Simulation summary

MS-PBEl predicts that monoclinic BiCa2Sb2 (C2/m, #12) has a D(E) averaged from about 0.4 eV below to about 0.4 eV above E_F of 0.410 states/eV per atom.
DFT-LDA gives Os5Ru4As6 (R3) (remark: doubtful: it includes the strain energy of another functional's geometry) a mixing energy relative to Ru3As2 and Os3As2 in the P-3m1 structure of 1.127 meV/atom.
PET-OMat-S (machine-learned potential) gives trigonal Br6GeSbTl (11-20) (P312, #149) (7.1 Å thick film) a γ_surf of 0.07 J m-2.
HSE predicts that orthorhombic Gd2Ge3Pd4Si (Amm2, #38) has a net magnetic moment μ of 1.43 μB per atom.
HSE predicts that monoclinic MoO4Zn (P21/c, #14) has a lattice parameter a of 6.014 Å, a cell parameter along the b axis of 10.24 Å, a unit-cell parameter c of 11.86 Å, a ρ of 2.376 g/cc, an avg. NN distance r_NN of 1.777 Å and an interaxial angle β in the conventional cell of 120.4 °. In the lab, MoO4Zn (P-1) shows a density of 4.34 g/cm³.
GGA-PBEsol gives Sn_Bi in hexagonal BiK3 (P63/mmc, #194) (1 in every 6 substituted) (remark: doubtful: the moment doesn't fit the electron count, so bands are partly filled on this k-mesh) a total spin magnetic moment of the cell of 1.111 μB and a highest spin moment of any atom of 0.467 μB.
HSEsol predicts that a (001) film of Ti2MoGe2Si4 (about 13 Å thick (on the ordered crystal's own axes), with Pt for the outermost Si) has a calculated bandgap of 0.00 eV.
DFT-LDA predicts that Ga_i^0 in monoclinic Al4B3GaP8 (Cm, #8) (32-atom host supercell, chemical potentials taken from the elemental phases) (remark: doubtful: it includes the strain energy of another functional's geometry) has a formation energy of 2.56 eV.
DFT-LDA predicts that Ru substituting for Si in Si2N2O (Cmc21) (12.5% Ru) (remark: doubtful) has a calculated largest spacing between adjacent energy levels near the Fermi level of 1.485 eV.
HSE gives cubic ClTl (Fm-3m, #225) a volume of 34.5 Å³/atom. In the lab, ClTl (Pm-3m) shows a volume of 29.68 Å³/atom (diffraction).
PBEsol+DMFT predicts that tetragonal Fe4Ni3Pd2Pt (P4mm, #99) has a calculated bandgap of 0.00 eV.
r²SCAN predicts that orthorhombic Al2Co4RuSi3 (Amm2, #38) has a net magnetic moment μ of 0.26 μB per atom.